Computed values

DFT (PBE) predicts that GeSi2 (space group I-4m2) has an a of 3.939 Å, a cell parameter along the c axis of 16.66 Å, a crystallographic density Dx of 3.309 g/cm3, a mean NN distance of 2.402 Å and a minimum pair distance r_min (H atoms omitted) of 2.384 Å. DFT (PBEsol) predicts that SrCuSb (space group P63/mmc) has an a of 4.463 Å, a cell parameter along the c axis of 8.709 Å, a crystallographic density Dx of 6.034 g/cm3, a mean NN distance of 2.842 Å and a minimum interatomic distance of 2.577 Å. When it is measured, a = 4.52, c = 8.81 Å (single crystal, single-crystal X-ray photographs).